Calculated properties

When PtCuAl4 (Cmmm) (at 9 GPa) is calculated with PET-MAD-S 1.6 (machine-learned potential), the average volume per atom is 15.6 Å³/atom.

We ran DFT-PBEsol on GaAlN2 (P3m1) (at 12 GPa) and found that its average volume per atom is 10.3 Å³/atom.

When MnCs$_{3}$Br$_{5}$ (I4/mcm) is calculated with DFT (r2SCAN), the average volume per atom is 40.3 Å³/atom. When it is measured, the volume is 39.83 Å³/atom (diffraction).

When CaBa$_{3}$Sb$_{2}$O (P4/mmm) is calculated with MACE-MPA-0 (machine-learned potential), the average volume per atom is 42.4 Å³/atom.

We ran DFT-PBEsol on VZr$_{2}$N$_{3}$ (C2/m) and found that its average volume per atom is 11.0 Å³/atom.

We ran DFT (LDA) on ordered ZrSe$_{1.5}$S$_{0.5}$ (Cm) and found that its average volume per atom is 22.8 Å³/atom.

When SnFe$_{3}$ (Fm$\bar{3}$m) (spin-paired calculation) is calculated with DFT-PBE, the average volume per atom is 12.8 Å³/atom. Experiment gives SnFe3 (P63/mmc) a volume of 13.98 Å³/atom (diffraction).

We ran PET-OMat-S (machine-learned potential) on ordered CdS$_{0.5}$Te$_{0.5}$ (P6$_{3}$mc) and found that its average volume per atom is 31.0 Å³/atom.

We ran MACE-MPA-0 (machine-learned potential) on Pb$_{3}$NiP$_{4}$ (I$\bar{4}$2m) and found that its average volume per atom is 26.1 Å³/atom.

When MoW$_{2}$N$_{3}$ (P$\bar{6}$m2) (-2% biaxial strain parallel to (0001)) is calculated with PET-MAD-S 1.6 (machine-learned potential), the average volume per atom is 9.8 Å³/atom.

We ran DFT-PBE on WHfO$_{5}$ (Pm) (+1.5% biaxial strain parallel to (100)) and found that its average volume per atom is 14.3 Å³/atom.

We ran SevenNet-0 (machine-learned potential) on RuZrPb$_{2}$O$_{6}$ (Pmm2) and found that its average volume per atom is 14.0 Å³/atom.

We ran DFT-PBEsol on GaCuPCl (I2$_{1}$2$_{1}$2$_{1}$) (+1% biaxial strain parallel to (100)) and found that its average volume per atom is 20.3 Å³/atom.

We ran DFT-PBEsol on α-HGaO$_{2}$ (Pnma) (uniaxial strain ε = +0.75% along [010]) and found that its average volume per atom is 8.2 Å³/atom. As measured, unstrained HGaO2 (Pnma) has a volume of 8.22 Å³/atom (293 K, diffraction).

We ran PET-MAD-S 1.6 (machine-learned potential) on Ga$_{3}$Pd$_{4}$Si (R3) and found that its average volume per atom is 14.5 Å³/atom.

We ran DFT-PBEsol on NiPtFe$_{2}$ (Pmmm) (+2% biaxial strain parallel to (001)) and found that its average volume per atom is 12.5 Å³/atom.